DFT results

r²SCAN predicts that the (110) surface of Heusler LuPd2In (Fm-3m) has a surface energy per unit area of 1.2 J/m².
HSE gives monoclinic HgCu2GeSeS3 (Cm) a magnetization M of 0.0 μB per atom.
Experimentally, AlMnF5 (Cmcm) has a volume of 12.03 Å³/atom (diffraction). r2SCAN+U predicts that orthorhombic AlMnF5 (Cmcm) has a mean atomic volume of 12 Å³/atom.
r²SCAN predicts that tetragonal ZrGe2O6 (P4_2/mnm) has an elastic shear modulus of 121 GPa and an elastic modulus of 310 GPa.
r2SCAN+rVV10 predicts that monoclinic Pd5S2 (C2/c) has a mean atomic volume of 15 Å³/atom.
r²SCAN gives hexagonal Al3YC3 (P6_3/mmc) a mean atomic volume of 12 Å³/atom.
DD-r2SCANH with spin-orbit coupling gives Sr3SbBO3 (P63/mmc) a calculated bandgap of 3.4 eV.
HSE gives CaCrO4 (I41/amd) a high-frequency dielectric constant of 3.20, a frequency of the lowest Γ-point optical mode of 76 cm⁻¹ and a highest optical phonon frequency for q → 0 including the nonanalytic term of 1054 cm⁻¹.
HSE predicts that trigonal Mo2HfO8 (P-3m1) has a formation energy of -2.4 eV atom⁻¹.
r2SCAN, against HSE06's band edges gives a Ga_Si center in monoclinic SiO2 (Cm) an acceptor charge transition level referenced to the VBM of 3.03 eV, a deepest defect energy level (above the VBM or below the CBM, whichever is closer) of 3.03 eV, a defect luminescence band maximum of 2.85 eV and a classical energy barrier to non-radiative capture at the defect of 1.32 eV.
r2SCAN+rVV10 gives the (100) surface of RhAu8 (I4/mmm) a vacuum work function of 5.1 eV.
LDA gives monoclinic Zr2Sc6O (C2/m) (compare: mixture) a volume V calculated within the local density approximation (LDA) of 19.52 Å³/atom, an E_form calculated within the LDA of -0.724 eV atom⁻¹ and a maximum local magnetic moment (LDA) of 0.00 μB.
HSE gives monoclinic AlGa2Te3 (C2/m) a free-standing single-layer band gap calculated with the HSE06 hybrid functional of 2.24 eV.
r²SCAN gives tetragonal Cr5V4 (I4/mmm) a magnetization M of 0.0 μB per atom.
r2SCAN+rVV10 gives monoclinic Ti10Cu7S20 (Cm) an elastic shear modulus of 43 GPa and an elastic modulus of 111 GPa.
r2SCAN+rVV10 predicts that Sc4CSb2 (I4/mmm) has a formation energy of -1.0 eV atom⁻¹.